Task: estimate the r2SCAN+rVV10 result for GeAs2Te4 in R-3m, no. 166 (+1.2% (0001) biaxial strain).
Answer: theoretical smallest direct gap 0.264 eV

Q: What does DFT (r2SCAN) give for Cu2HgSnS2Se2 in C2, no. 5?
A: The energy of formation is -0.37 eV/atom.

Task: estimate the AK13 result for SnPb3S2Se2 in Cm, no. 8 (remark: doubtful).
Answer: mean electron mass 0.28 m_e

Task: estimate the PET-OMat-S (machine-learned potential) result for Sn3SSe2 in C2/m.
Answer: energy of formation -0.43 eV/atom

Task: estimate the OFR2 result for Y4PNS2 in P2/m, no. 10.
Answer: theoretical band gap 0.00 eV

Q: What does RPA@r2SCAN give for Hf2ZrN4 in C2/m, no. 12?
A: The energy of mixing from Hf3N4 and Zr3N4 in the C2/m structure is 2.515 meV/atom.

Q: What does HSE06+D3(BJ) give for ordered P2Se0.75S0.25 in P1, no. 1?
A: The energy of formation is 0.01 eV/atom.

Task: estimate the DFT (PBEsol) result for CdHgC4N4S4 in I-4, no. 82 (remark: without LO-TO splitting).
Answer: top optical phonon 2163 cm-1
Experimentally, CdHgC4N4S4 (I-4) has a highest zone-centre phonon of 2120 cm⁻¹ (FTIR absorption).

Q: What does DFT (r2SCAN) give for ordered Sc0.5Al0.5N in R-3m, no. 166 (-2.4% uniaxial deformation along [11-20])?
A: The lowest optical phonon at the zone centre (negative if imaginary) is 212.7 cm⁻¹, the mean lattice thermal conductivity at 300 K is 29.33 W/(m K), the lattice thermal conductivity across the c axis at 300 K is 29.42 W/(m K), the lattice thermal conductivity along the c axis at 300 K is 29.16 W/(m K) and the mean lattice thermal conductivity at 300 K with a single isotope of each element is 29.34 W/(m K).

Q: What does PET-OMat-S+D3(BJ) (machine-learned potential) give for ferroelectric lithium niobate in R3c, no. 161 (+1% (0001) biaxial strain)?
A: The mean lattice thermal conductivity at 300 K is 4.019 W/(m K), the lattice thermal conductivity across the c axis at 300 K is 3.620 W/(m K), the lattice thermal conductivity along the c axis at 300 K is 4.817 W/(m K) and the mean lattice thermal conductivity at 300 K with a single isotope of each element is 4.026 W/(m K).
Experimentally, unstrained LiNbO3 (R3c) has a thermal conductivity of 4.6 W/(m K), a thermal conductivity of 4.5 W/(m K) (single crystal, in the basal plane, 300 K) and a thermal conductivity of 4.4 W/(m K) (single crystal, along c, 300 K).

Q: What does hybrid DFT (HSE06) give for cristobalite-type boron arsenate (+2.4% (110) biaxial strain)?
A: The theoretical band gap is 6.75 eV.

Q: What does hybrid DFT (HSE06) give for Ti6InSn in P-6m2, no. 187 (constrained to the Ti6InGe lattice)?
A: The theoretical band gap is 0.00 eV.